Calculations on Sr$_{2}$ZnN$_{2}$ in #139 with r2SCAN+rVV10 yield an average volume per atom of 19 Å3/atom. Experimentally, it has a volume of 19.24 Å³/atom (diffraction).

Calculations on spinel cadmium indium selenide (gap: G0W0, wavelength: 589, thickness: 500) with r2SCAN+rVV10 with independent particles and G0W0's gap, at long wavelengths yield a zero-frequency IPA refractive index n(0) of 2.76 and a long-wavelength birefringence in the independent-particle approximation of 0.000.

Calculations on Y$_{2}$MgFe$_{3}$ in #166 with r2SCAN yield a net spin moment of 0.0 μ_B/atom.

With r2SCAN, we obtain for Na3RhH4 in Cmcm a formation energy from the elements of -0.3 eV atom⁻¹.

Calculations on PdCrO$_{2}$ delafossite with r2SCAN yield a net spin moment of 0.0 μ_B/atom.

With PBE, we obtain for Ta$_{2}$ReRu in #225 a net spin moment of 0.0 μ_B/atom.

Calculations on Fe$_{2}$MoO$_{6}$ in #5 with r2SCAN+U yield a max. atomic moment of 3.62 μB, a magnetisation μ$_{0M}$ of 0.00 T and an energy of the lowest non-ferromagnetic order relative to the ferromagnetic state of -256 meV per magnetic atom.

Calculations on UPdAs in #194 with r2SCAN (remark: the crystal is unstable) yield an energy liberated by reaction with solid H2O of 2.14 eV per molecule.